DFT results

crystal, symmetry, system, measured, theory, remark, volume [Å3/atom]
R-Nb2O5, C2/m, +1% biaxial strain in the (001) plane, unstrained Nb2O5 (C2/m): volume = 14.64 Å³/atom (diffraction), DFT-PBE, "doubtful: the pseudopotential, basis or grid may have caused an error", 14
Ga2Cu4O7, No. 194, -, -, DFT-PBEsol, -, 11
NbW5, Cmmm, -, -, PET-OMAD-S (machine-learned potential), -, 16
Bi2EuO4Cl, No. 123, -, volume = 16.82 Å³/atom (diffraction), DFT-PBE, -, 18
Ni2HfSi2, No. 139, -1.2% isotropic strain within the (001) plane, -, PET-OMAD-S (machine-learned potential), -, 13
GeTiO4, Cmmm, -, -, DFT-PBE, -, 10
CsCl-type MnPd, -, -1.5% isotropic strain within the (110) plane, unstrained MnPd (Pm-3m): volume = 15.63 Å³/atom (diffraction), SevenNet-0 (machine-learned potential), -, 15
ordered W0.5Mo0.5Al5, No. 149, "ε_[1-100] = -0.75%, uniaxial", -, DFT (r2SCAN), -, 15
NiPd2Pr2Ge5, No. 72, -, -, DFT-PBE, -, 19
Fe6PtMn, No. 123, -, -, DFT-PBEsol, doubtful, 11
LiIn, Pm-3m, -, LiIn (Fd-3m): volume = 19.53 Å³/atom (diffraction), DFT (r2SCAN), -, 19
MoRu3, Imm2, +0.75% uniaxial strain along [001], -, DFT-PBEsol, -, 14
ordered Sn0.5Ge0.5, No. 194, -, -, DFT-PBE, -, 25
Hf2ScKO6, No. 38, -, -, DFT-PBEsol, -, 14
ordered Ba0.875Ca0.125ZrO3, No. 221, -, -, DFT-PBE, -, 15
HfSnS4, P-3m1, +1.2% biaxial strain in the (0001) plane, -, PET-OMat-S+D3(BJ) (machine-learned potential), -, 22
rock-salt BiY, No. 225, -, -, MACE-MPA-0 (machine-learned potential), -, 32
CuCoSi2, No. 31, -, -, DFT-PBE, -, 13
PbTiSr2O6, No. 38, -, -, MACE-MPA-0 (machine-learned potential), -, 14
CuAu-ordered InCuSe2, -, P = 2 GPa, InCuSe2 (I-42d) at ambient pressure: volume = 24.29 Å³/atom (diffraction), DFT-PBEsol, -, 23
TaSi5C6, No. 156, -, -, GFN1-xTB (tight binding), -, 12
211 MAX phase AlTi2C, -, -, -, PET-OMat-S (machine-learned potential), -, 14
PtSSe, No. 12, "ε_[001] = -1%, uniaxial", -, PBE+D3(BJ), -, 19
ordered GeS0.25Se0.75, No. 6, P = 4 GPa, -, DFT (LDA), -, 20